Q: What does PET-OMat-S (machine-learned potential) give for hexagonal Mn1 Te1 (P6₃/mmc) (biaxially strained by +1.2% in the (0001) plane) (remark: doubtful: it relaxed to a cell whose proportions differ from the given one's by over 8%)?
A: The volume is 23.6 Å³ per atom.
Experimentally, unstrained Mn1 Te1 (Fm-3m) has a volume of 26.73 Å³/atom (diffraction).

Q: What does MACE-MPA-0 (machine-learned potential) give for monoclinic Cd6 S5 Se1 (Cm) (biaxially strained by +1% in the (001) plane)?
A: The volume is 27.1 Å³ per atom.

Q: What does PBEsol give for trigonal Al2 N4 Ta1 W1 (P3m1)?
A: The volume is 11.4 Å³ per atom.

Task: estimate the rigid-ion Morse (force field) result for orthorhombic ordered Ba₀.₅Sr₀.₅ZrO₃ (Amm2) (remark: doubtful).
Answer: volume 14.6 Å³ per atom

Task: estimate the PBE result for hexagonal Mo1 N2 Ru1 (P6₃/mmc).
Answer: volume 10.0 Å³ per atom

Task: estimate the PET-OMat-S (machine-learned potential) result for ilmenite-type MnNiO₃ (uniaxial strain ε = +4.5% along [11̄00]) (remark: not the ground state).
Answer: volume 10.1 Å³ per atom

Task: estimate the PBEsol result for orthorhombic Ge1 O6 Zr2 (Immm) (under an applied pressure of 4 GPa).
Answer: volume 10.2 Å³ per atom

Task: estimate the PET-MAD-S 1.6+D3(BJ) (machine-learned potential) result for rhombohedral Al3 Lu1 O6 (R3).
Answer: volume 9.4 Å³ per atom

Task: estimate the PBE result for V2OsB2 (P4/mnc).
Answer: volume 10.2 Å³ per atom

Task: estimate the PBE result for monoclinic Sb2 Se3 (P2₁/m).
Answer: volume 30.5 Å³ per atom
Experiment gives Sb2 Se3 (Pnma) a volume of 26.92 Å³/atom (diffraction).

Task: estimate the PBE result for zinc-blende SnC (F-43m).
Answer: volume 16.5 Å³ per atom

Q: What does r²SCAN give for monoclinic C4 Mo1 Ti2 Zr1 (C2/m) (biaxially strained by -1% in the (001) plane)?
A: The volume is 10.7 Å³ per atom.

Q: What does r2SCAN+rVV10 give for 1T-TiS2 (P-3m1)?
A: The volume is 19.3 Å³ per atom.
When it is measured, the volume is 18.96 Å³/atom (diffraction).

Q: What does vdW-DF-cx give for Ga4AsN3 (P-43m)?
A: The volume is 14.3 Å³ per atom.

Q: What does PBEsol give for cubic Co1 Nb1 Sn1 (F4̄3m) (biaxially strained by +1.5% in the (001) plane)?
A: The volume is 17.4 Å³ per atom.
Measurements on unstrained Co1 Nb1 Sn1 (F-43m) find a volume of 17.57 Å³/atom (diffraction).

Task: estimate the PET-OMat-S (machine-learned potential) result for CsCl-type CuZr.
Answer: volume 17.4 Å³ per atom